Computed values

CuAl2Ru2 (P4/m), 1 + 1 superlattice by r²SCAN => D_calc 8.068 g/cc, average nearest-neighbor distance 2.536 Å, lattice parameter along the a axis 6.562 Å, lattice constant c 3.055 Å, mean nearest-neighbour (NN) distance of aluminum for a coordination number of 12 2.691 Å, mean nearest-neighbour (NN) distance of ruthenium for a coordination number of 12 2.693 Å
tetragonal SrY2H8 (#123) by SOGGA => heat of formation -0.38 eV per atom
NiAs-type scandium monotelluride by SCAN => atomic volume 25.7 Å³/atom
monoclinic Ag2InGaO4 (#13), 2 + 2 superlattice by HSE06 => D_calc 7.192 g/cc, average nearest-neighbor distance 2.053 Å, lattice parameter along the a axis 6.502 Å, lattice constant b 6.324 Å, lattice constant c 5.430 Å, lattice angle β of the conventional cell 106.2 °
orthorhombic ZrTaSiGe3 (#25), 2 + 2 superlattice by PBEsol => atomic volume 16.4 Å³/atom
LiMgIr4Sn4 (Pmm2), 1 + 1 superlattice by revTPSS (remark: doubtful: it includes the strain energy of another functional's geometry) => heat of formation -0.28 eV per atom
orthorhombic LaRhIn2 (#63) by SCAN+rVV10 => theoretical band-gap energy 0.00 eV
monoclinic Mg3ZnSeSTe2 (#6), 2 + 2 superlattice by PBEsol => harmonic average of the effective mass of holes over crystal directions 0.457 m_e
monoclinic WPt2Pd2 (#12) by EAM (force field) => bulk modulus 221 GPa
orthorhombic BaSrAu2P2 (#25), 2 + 2 superlattice by r²SCAN+SOC (remark: doubtful: it includes the strain energy of another functional's geometry) => heat of formation -0.96 eV per atom
orthorhombic VRh (#65) by vdW-DF-cx (remark: doubtful: it includes the strain energy of another functional's geometry) => heat of formation -0.39 eV per atom
tetragonal Cr4AsP (#123), 1 + 1 superlattice by PBEsol (remark: not the ground state) => D_calc 6.284 g/cc, average nearest-neighbor distance 2.348 Å, lattice parameter along the a axis 3.872 Å, lattice constant c 5.534 Å, mean nearest-neighbour (NN) distance of phosphorus for a coordination number of 8 2.332 Å, mean nearest-neighbour (NN) distance of arsenic for a coordination number of 8 2.429 Å
La2Y2GePTe2 (Cmm2), 2 + 2 superlattice by PET-MAD-S 1.6 (machine-learned potential) => atomic volume 29.4 Å³/atom
Nb2Mo5W5 (P2/c), 2 + 2 superlattice by HSE06 => heat of formation -0.06 eV per atom
triclinic Rb2TeSeS4 (#1) by GW (G0W0@r²SCAN) => theoretical band-gap energy 2.41 eV
orthorhombic AuF2 (gold difluoride) (#71) by SCAN+rVV10 (remark: doubtful: it includes the strain energy of another functional's geometry) => heat of formation -0.88 eV per atom
hexagonal TaNbB4 (#191), 2 + 2 superlattice by HSE06 => bulk modulus 317 GPa
Mn2Al4GaGe (P-6m2), 1 + 1 superlattice by r²SCAN (remark: doubtful) => heat of formation -0.09 eV per atom
monoclinic Zr2SnPt (#12), 4 + 4 superlattice by MACE-MPA-0 (machine-learned potential) => atomic volume 21.4 Å³/atom
tetragonal SnGeO4 (#119) by PBEsol => heat of formation -1.62 eV per atom
A15 trimolybdenum silicide by rVV10 => DOS near E_F (about ±0.4 eV) 0.491 states/eV per atom
tetragonal Zr4CoPt (#97) by r²SCAN => heat of formation -0.50 eV per atom
B19 WIr by AM05 => heat of formation -0.31 eV per atom
hexagonal NbS2 (niobium disulphide) (#186) by OFR2 => theoretical band-gap energy 0.00 eV [measured: NbS2 (P63/mmc): band gap 0 eV (a metal, no gap)]